Task: estimate the r²SCAN result for intermetallic Sr₂MgCu (space group P4mm) (on the lattice of Sr2MgAg).
Answer: average distance from each atom to its closest neighbor 3.129 angstrom and Cu-site bond length averaged over the 4 nearest neighbours 2.910 angstrom

Task: estimate the HSE result for L10 PtFe (space group P4/mmm).
Answer: DOS near EF (about ±0.2 eV) 0.422 states/eV per atom, degree of spin polarisation around EF -47.62 % and largest local magnetic moment (spin contribution) 3.533 μB
In the lab, PtFe (P4/mmm) shows an ordered moment of 2.8 μB (for Fe, by neutron diffraction, on a bulk sample).

Q: What does PBEsol+D3(BJ) give for Li2TlAlSe4 (space group I-4) (-1% biaxial strain in the (001) plane)?
A: The atomic volume is 23.7 Å3/atom.

Task: estimate the PET-OMat-S+D3(BJ) (machine-learned potential) result for the bismuth gallium telluride BiGaTe₃ (space group Cmc2₁).
Answer: atomic volume 34.0 Å3/atom